{"formula": "Cd6 S3 Se1 Te2", "sg": "#156", "xc": "Stillinger-Weber (force field)", "volume [Å³/atom]": 28.1}
{"formula": "Cd2 S1 Se1", "sg": "#8", "xc": "DFT (PBE)", "volume [Å³/atom]": 27.9}
{"formula": "Mo1 S1 Se1", "sg": "#8", "case": "ε_biax = -2.4% in the (100) plane", "xc": "PBE+D3(BJ)", "volume [Å³/atom]": 17.8}
{"formula": "MgZnSe2", "sg": "R3m", "case": "+1.5% biaxial strain in the (0001) plane", "xc": "PET-MAD-S 1.6 (machine-learned potential)", "volume [Å³/atom]": 25.0}
{"formula": "Mn4 Ni3 O12 Y1", "sg": "#204", "xc": "PBE+U", "volume [Å³/atom]": 10.0}
{"formula": "tetragonal Ruddlesden-Popper Sr₃Hf₂O₇", "xc": "MACE-MPA-0+D3(BJ) (machine-learned potential)", "volume [Å³/atom]": 14.7}
{"formula": "Ga1 In1 Sb2", "sg": "#156", "case": "ε_biax = +2% in the (0001) plane", "xc": "CHGNet 0.3.0 (machine-learned potential)", "volume [Å³/atom]": 33.6}
{"formula": "alpha-WO₃", "sg": "#129", "case": "ε_biax = -1% in the (001) plane", "xc": "DFT (PBEsol)", "volume [Å³/atom]": 13.8, "experiment": "unstrained WO3 (P4/nmm): volume 13.83 Å³/atom (diffraction)"}
{"formula": "Al1 Nb5 Ru7 Ti1", "sg": "#38", "xc": "DFT (PBE)", "volume [Å³/atom]": 15.5}
{"formula": "Ga3 Hf5", "sg": "#193", "xc": "PET-MAD-S 1.6 (machine-learned potential)", "volume [Å³/atom]": 19.6, "experiment": "volume 19.48 Å³/atom (diffraction)"}
{"formula": "N4 Nb1 Ru1 Zr2", "sg": "#65", "xc": "DFT (PBEsol)", "volume [Å³/atom]": 11.0}
{"formula": "S2 Se1 Sn4 Te1", "sg": "#12", "xc": "DFT-LDA", "volume [Å³/atom]": 25.9}
{"formula": "ScAlO3", "sg": "R3c", "case": "+2.4% uniaxial strain along [11-20]", "xc": "DFT (PBE)", "volume [Å³/atom]": 10.1, "experiment": "unstrained ScAlO3 (Pnma): volume 9.30 Å³/atom (283 K, diffraction)"}
{"formula": "Hf1 Nb1 O8 Zr2", "sg": "#115", "case": "pressure: 8 GPa", "xc": "DFT (PBEsol)", "volume [Å³/atom]": 10.4}
{"formula": "alpha-Sn", "xc": "LAK", "volume [Å³/atom]": 38.0, "experiment": "volume 34.19 Å³/atom (diffraction)"}
{"formula": "C1 F1 K1 O3 Sr1", "sg": "#187", "case": "+4.5% uniaxial strain parallel to [0001]", "xc": "DFT (r2SCAN)", "volume [Å³/atom]": 16.6, "experiment": "unstrained C1 F1 K1 O3 Sr1 (P-6m2): volume 16.07 Å³/atom (293 K, diffraction)"}